Gd2Fe17B2 [C2/m] by PBE+U -> atomic volume 12.9 Å³/atom
InGaAlAs3 [P3m1] by DFT-PBEsol -> modulus of rigidity (Hill average) 35.08 GPa, VRH Young's modulus 89.12 GPa, single-crystal elastic constant C11 116.3 GPa, single-crystal elastic constant C12 40.23 GPa, single-crystal elastic constant C13 34.76 GPa
SnHgSe2 [P-4m2] by DFT (LDA) -> computed band gap 0.00 eV
ZnGe2HfO5 [P3m1] by rev-vdW-DF2 -> atomic volume 15.1 Å³/atom
GeSi2N4 [R3m], +2.4% uniaxial deformation along [1-100], cell otherwise fixed by GFN1-xTB (tight binding) -> electron effective mass m* 0.47 m_e
rock-salt lithium chloride, +1% (110) biaxial strain by GW (G0W0 from PBE) -> computed band gap 9.11 eV; vs measured: unstrained LiCl (NaCl structure, Fm-3m): band gap = 9.5 eV (approximate value)
Na2Ba2H3F3 [P-4m2] by mBJ -> electron effective mass m* 1.08 m_e
RbCdGeAs2 [P-1], -3.6% uniaxial deformation along [100], cell otherwise fixed by DFT-PBE -> average nearest-neighbour interatomic distance 2.711 Å, shortest bond length from Cd to its first coordination sphere 2.669 Å, maximum first-shell bond length around cadmium 3.224 Å
calcite calcium carbonate, shear strain of +0.75% between the [1-100] and [0001] directions by DFT-r2SCAN -> strain-induced change in total energy 0.089 meV atom⁻¹, shear stress σ_s 0.270 GPa
SnGeSiN4 [Pm] by DFT-PBE -> shortest bond length from Si to its first coordination sphere 1.717 Å, maximum first-shell bond length around silicon 1.824 Å
HfTi3Si2Ge2 [Pm], +1% axial strain in the [100] direction by DFT-PBEsol -> mean density of states in a window of roughly ±0.2 eV centred on E_F 0.288 states/eV per atom, strain-induced change in total energy 1.021 meV atom⁻¹, uniaxial stress (tension positive) 2.450 GPa
RhCoAl2 [P4/mmm], +1.5% uniaxial strain along [100] by MACE-MPA-0 (machine-learned potential) (remark: without LO-TO splitting) -> maximum zone-center phonon frequency (no LO-TO splitting) 349 cm⁻¹
NiAs-type molybdenum mononitride [P63/mmc], +2% axial strain in the [1-100] direction by DFT (LDA) -> mean transverse normal strain -0.480 %
W6Mo [Fmmm], +1.5% axial strain in the [010] direction by DFT-PBEsol -> maximum first-shell bond length around tungsten 2.750 Å, mean transverse normal strain -0.410 %
NbW4GeSi9 [I4mm] by DFT-r2SCAN -> mean density of states in a window of roughly ±0.4 eV centred on E_F 0.180 states/eV per atom
Ge6SeTe5 [Cm], +2% (001) biaxial strain by DFT (LDA) -> atomic volume 26.0 Å³/atom
Ca3Pb [Pm-3m], +0.8% axial strain in the [001] direction by DFT-r2SCAN (remark: doubtful: differences from other cells or methods may come from unequal k-meshes, smearings or other settings) -> atomic volume 32.1 Å³/atom
TaNbO5 [Pm] by DFT-r2SCAN (remark: without LO-TO splitting) -> maximum zone-center phonon frequency (no LO-TO splitting) 839 cm⁻¹
AlB2-type hafnium diboride [P6/mmm] by DFT-PBEsol -> single-crystal elastic constant C33 477.1 GPa, single-crystal elastic constant C44 280.0 GPa, Hill-averaged Poisson ratio 0.134, v_L (polycrystal) 7.315 km/s, polycrystalline transverse sound velocity 4.755 km/s, θ_D^el 727.1 K; vs measured: Poisson's ratio = 0.12 (298 K), Debye temperature = 499 K (calorimetric, low temperature, acoustic modes only convention, low-temperature heat capacity)
ordered Hg0.5Zn0.5Te [P3m1], +0.5% axial strain in the [0001] direction by DFT-PBE (remark: without LO-TO splitting) -> maximum zone-center phonon frequency (no LO-TO splitting) 174 cm⁻¹
HfO2, sheet by DFT-PBE -> E_vac − E_CBM 2.98 eV
WTiO4 [Cmmm], -0.5% (100) biaxial strain by DFT-PBEsol -> computed band gap 0.00 eV
Ta3Mo3Ga2C4 [P3m1] by DFT-PBEsol -> density 11.25 g cm⁻³, average nearest-neighbour interatomic distance 2.242 Å, unit-cell parameter a 3.062 Å, lattice parameter c 18.51 Å, avg. NN distance at the Ga site (12 neighbors) 2.917 Å
MoSe2, sheet by PET-MAD-S 1.6+D3(BJ) (machine-learned potential) -> softest optical mode frequency at q = 0 (negative if unstable) 159.7 cm⁻¹
TaV2MoSe6 [R3] by revTPSS (remark: doubtful) -> mean density of states in a window of roughly ±0.2 eV centred on E_F 0.348 states/eV per atom, largest on-site spin moment 2.019 μ_B
Pb3ZrTi2O9 [Pmm2] by DFT-PBE -> computed minimum direct energy gap 2.210 eV
alpha-LiFeO2-type lithium indate, +3.6% (001) biaxial strain by DFT (LDA) -> computed minimum direct energy gap 2.282 eV
AlB5N4P2 [Amm2], at 4.5 GPa by GFN1-xTB (tight binding) -> atomic volume 10.5 Å³/atom
PHF2 [P212121] by r2SCAN+D3(BJ) -> unit-cell parameter a 4.265 Å, b-axis lattice constant 6.099 Å, lattice parameter c 7.501 Å, density 2.382 g cm⁻³, average nearest-neighbour interatomic distance 1.507 Å, shortest bond length from F to its first coordination sphere 1.600 Å
L12 Ni3Fe [Pm-3m] by LAK -> atomic volume 11.5 Å³/atom; vs measured: volume = 11.14 Å³/atom (diffraction)
MnCuZnAl [P4mm], shear strain of +3.38% between the [100] and [001] directions by DFT-PBEsol -> mean density of states in a window of roughly ±0.4 eV centred on E_F 0.458 states/eV per atom, near-E_F spin polarization -21.16 %, largest on-site spin moment 2.734 μ_B
LaRh3 [R-3m], at 3 GPa by DFT-PBE -> computed band gap 0.00 eV; vs measured: LaRh3 (CeNi3 type, P63/mmc) at ambient pressure: band gap = 0 eV (a metal, no gap)